crystal & symmetry & case & functional & volume [Å³ per atom] & measured \\
\hline
cubic CoAl (cobalt aluminide) & P2$_1$3 & - & HSE & 11.7 & - \\
chalcostibite copper antimony disulfide & - & under 6 GPa pressure & r²SCAN & 19.2 & CuSbS2 (Pnma) at ambient pressure: volume 20.69 Å³/atom (diffraction) \\
trigonal Sr$_2$CN$_2$F$_2$ & P$\bar{3}$m1 & +0.5% [1$\bar{1}$00] uniaxial strain & SevenNet-l3i5 (machine-learned potential) & 17.4 & - \\
TiSiO4 & F-43m & - & rigid-ion Morse (force field) & 20.0 & - \\
trigonal GaGeO$_3$ & P$\bar{3}$1m & -3.6% [11$\bar{2}$0] uniaxial strain & SevenNet-0 (machine-learned potential) & 12.9 & - \\
Ba3SSe2 & P-3m1 & - & PET-OMAD-S (machine-learned potential) & 34.1 & - \\
tetragonal MgInAlSe$_4$ & I$\bar{4}$ & biaxial ε$_∥$ = +1%, (110) plane & PET-MAD-S 1.6 (machine-learned potential) & 27.8 & - \\
cubic Cs$_2$SrOsO$_6$ & Fm$\bar{3}$m & - & SevenNet-l3i5+D3(BJ) (machine-learned potential) & 17.3 & - \\
CuCN2 & Cmcm & - & PET-OMat-S (machine-learned potential) & 10.3 & volume 10.86 Å³/atom (diffraction) \\
trigonal Pb$_2$CdI$_6$ & P$\bar{3}$1m & under 6 GPa pressure & rVV10 & 33.8 & - \\
triclinic NaHgBiBr$_3$Cl$_3$ & P1 & - & GGA-PBEsol & 32.4 & - \\
tetragonal TiTaZn$_2$ & P4/mmm & - & r²SCAN+rVV10 & 15.4 & - \\
orthorhombic Li$_3$PSe$_4$ (lithium tetraselenophosphate) & Pmn2$_1$ & - & MACE-MPA-0 (machine-learned potential) & 24.2 & - \\
trigonal Ca$_2$TeCl$_2$ & P$\bar{3}$m1 & - & DFT-LDA & 25.8 & - \\
Ce2N2Se & P-3m1 & - & r²SCAN & 18.7 & - \\
rhombohedral Zr$_6$AlC & R$\bar{3}$ & - & HSE & 20.4 & - \\
Ga3AlN3Sb & Cm & -2.4% biaxial strain in the (001) plane & BEEF-vdW & 14.9 & - \\
Zn6S2TeSe3 & P1 & +0.75% uniaxial strain along [001] & Stillinger-Weber (force field) & 22.9 & - \\
monoclinic Sr$_3$Ga$_2$As$_4$ & C2/c & - & GGA-PBEsol & 26.3 & - \\
tetragonal SrCuSeF & P4/nmm & +2% [110] uniaxial strain & PET-OMAD-S (machine-learned potential) & 17.6 & unstrained SrCuSeF (P4/nmm): volume 18.25 Å³/atom (diffraction) \\
tetragonal ordered Mg$_{0.5}$Hg$_{0.5}$S & P$\bar{4}$m2 & -2% [100] uniaxial strain & r²SCAN & 24.1 & - \\
Na3TeH & Pm-3m & - & r²SCAN & 21.0 & - \\
AlBiO4 & Cmmm & - & HSE12 & 10.9 & - \\
hexagonal FeCo$_5$ & P$\bar{6}$2m & - & EAM (force field) & 11.2 & - \\